* (11$\bar{2}$0) Mg$_{2}$AsCl surface (space group No. 160), 8.7 Å film: DFT-PBEsol E$_{vac}$ − E$_{CBM}$ 4.4 eV
* TiMoP2 (space group Imm2): DFT-r2SCAN unit cell dimension a 3.202 Å, b lattice parameter 3.302 Å, c-axis length 11.16 Å
* WTeMoO$_{9}$ (space group No. 156): DFT-PBEsol volume 14 Å^3/atom
* Cd$_{3}$MgS$_{2}$Se$_{2}$ (space group No. 8): DFT-PBEsol wavenumber of the lowest-lying optical phonon at the Brillouin zone centre (negative if imaginary) 37.62 cm⁻¹
* Ga$_{2}$InAl$_{3}$N$_{6}$ (space group No. 1): DFT-PBE calculated density 4.917 g/cm³, mean nearest-neighbour distance 1.930 Å, unit cell dimension a 5.225 Å, b lattice parameter 5.592 Å, c-axis length 5.594 Å, mean interatomic distance between gallium and its 4 nearest neighbouring atoms 1.978 Å
* Ge2ScBiSeTe4 (space group Cm): DFT-HSE06 theoretical bandgap energy 0.9 eV
* wurtzite ZnS (space group No. 186): PET-OMAD-S (machine-learned potential) volume 19 Å^3/atom [expt.: volume 19.81 Å³/atom (diffraction)]
* 2H-WTe2 (space group P63/mmc), sheet, 3 layers: r²SCAN+rVV10 ionization energy 4.8 eV
* (11$\bar{2}$0) Ba$_{2}$N surface (space group No. 166), 3.9 Å film: DFT-PBEsol γ$_{surf}$ 0.2 J/m2
* YScO$_{3}$ (space group No. 8): DFT-r2SCAN volume 14 Å^3/atom
* scheelite VLuO$_{4}$, point defect $\mathrm{v_{O}}$ (q = 0), 24-atom cell: DFT-PBE mean radial shift ⟨Δr⟩ of the defect's first neighbours (negative if inward) 0.115 Å, largest displacement magnitude among host-lattice atoms 0.245 Å
* ordered In$_{0.5}$Ga$_{0.5}$Se (space group No. 186), 2D sheet, 2 layers: HSE06@PBE theoretical bandgap energy 1.7 eV
* (100) NbTiO$_{4}$ surface (space group No. 119), 3.9 Å film: DFT-r2SCAN (remark: doubtful: it includes the strain energy of another functional's geometry) γ$_{surf}$ 0.7 J/m2
* (11$\bar{2}$0) AlGaInAs$_{3}$ surface (space group No. 156), 6.2 Å film: r²SCAN+rVV10 E$_{vac}$ − E$_{CBM}$ 4.8 eV
* (11$\bar{2}$0) ordered Ge$_{0.5}$Si$_{0.5}$C surface (space group No. 160), 9.5 Å film: DFT-PBE γ$_{surf}$ 1.8 J/m2
* (101) Al$_{5}$Cu$_{4}$Fe surface (space group No. 123), 8.6 Å film: DFT-r2SCAN (remark: doubtful) density of states N(E) averaged over approximately E$_{F}$ ± 0.2 eV 0.364 states/eV per atom